tetragonal silicon disulfide (I-42d), -3% biaxial strain in the (001) plane by r2SCAN -> energy difference ΔE with respect to the unstrained lattice 3.375 meV per atom, average in-plane stress (tensile positive) -0.769 GPa
fluorite-type purple plague, at 7.5 GPa by EAM (force field) -> volume per atom 18.1 Å³ per atom; vs measured: AuAl2 (Fm-3m) at ambient pressure: volume = 18.00 Å³/atom (diffraction)
MoP (I41md) by PBE -> calculated Eg 0.00 eV; vs measured: MoP (P-6m2): band gap = 0 eV (a metal, no gap)
face-centered cubic titanium by EAM (force field) -> polycrystalline longitudinal sound velocity 5.711 km/s, transverse elastic wave velocity in the polycrystal 2.777 km/s, Debye temperature from elastic constants 354.9 K; vs measured: Ti (P63/mmc): longitudinal speed of sound = 6071 m/s, or 6.071 km/s, transverse speed of sound = 3.19 km/s; Ti (phase not stated): Debye temperature = 420 K (low temperature limit)